Simulation summary

Compound, Space group, Case, Theory, Remark, Result, observed
YTiO3, "R3c, #161", -, PBEsol, -, net magnetic moment μ 0.2 μB per atom, "YTiO3 (Pnma): net moment 0.168 μB/atom (in a field of 7 T along the easy axis, at 5 K, by SQUID magnetometry, on a single crystal)"
In3GaAs2P2, Amm2, -, PBE+D3(BJ), -, enthalpy of mixing ΔH_mix from the Amm2 end members In3GaP4 and In3GaAs4 6.406 meV atom⁻¹, -
Mg2TiGeO6, "R3, #146", -, GW (G0W0@PBE), -, computed band-gap energy 5.6 eV, -
wurtzite ZnO, P63mc, "(10-10) surface, 11.2 Å film", PBE+D3(BJ), -, electron affinity 4.9 eV, "electron affinity 4.6 eV (single crystal, (10-10) face, sputtered and annealed, extrapolated to time zero after annealing, ARUPS)"
monoclinic AlGaO3, C2/m, -, PET-OMAD-S (machine-learned potential), -, volume 10 Å³/atom, -
In2GaTe4, P3m1, "sheet, 1 layer", PBE+D3(BJ), doubtful, E_vac − E_F 4.1 eV, -
HfTiSi2, P21/m, "(110) surface, 15.1 Å film", PBEsol, -, E_vac − E_F 3.4 eV, -
ilmenite-type lithium metaarsenate (11-20) surface, -, film thickness 4.8 Å, revPBE+D3(BJ), -, electron affinity 4.1 eV, -
Al3AsSb2, Imm2, -, r2SCAN, -, volume 27 Å³/atom, -
CdO, Fm-3m, "(001) surface, 7.0 Å film", LDA, -, surface energy per unit area 1.0 J/m², "CdO (Fm-3m): mean surface energy 0.5 J/m² (rough surface enthalpy from heat of dissolution of powder, heat of solution calorimetry)"
AlB3N4 (11-20) surface, "P3m1, #156", film thickness 6.8 Å, PBE+D3, doubtful: it includes the strain energy of another functional's geometry, surface energy per unit area 1.2 J/m², -
GaBP2, "P3m1, #156", -, HSE06@PBE, -, computed band-gap energy 1.1 eV, -